Computed values

compound, symmetry, case, expt., functional, remark, top optical phonon [cm⁻¹]
Au3Ga3Sn2, "Pmm2, No. 25", -, -, PET-OMAD-S (machine-learned potential), without LO-TO splitting, 212
Pb5ZnS5Se, "P2, No. 3", -, -, PET-OMAD-S (machine-learned potential), without LO-TO splitting, 255
PbSc2ZrO6, "I-42m, No. 121", -, -, MACE-MPA-0 (machine-learned potential), without LO-TO splitting, 698
α-V2O5, -, at 2 GPa, "V2O5 (layered V2O5 (PDF 41-1426), Pmmn) at ambient pressure: highest zone-centre phonon 996 cm⁻¹ (powder, operando Raman spectroscopy)", r2SCAN+D3(BJ)-ATM, without LO-TO splitting, 1035
Bi5SbSe6, "P3m1, No. 156", -, -, GFN1-xTB (tight binding), without LO-TO splitting, 223
wurtzite GaN, P63mc, -, "highest zone-centre phonon 692 cm⁻¹ (300 K, inelastic x-ray scattering)", Tersoff (force field), without LO-TO splitting, 788
ZnZrCSe, "P3m1, No. 156", -, -, DFT-PBE, without LO-TO splitting, 721
S, "P3_221, No. 154", -, "S (orthorhombic S8, Fddd): highest zone-centre phonon 470 cm⁻¹ (powder, Raman)", PET-OMat-S (machine-learned potential), without LO-TO splitting, 487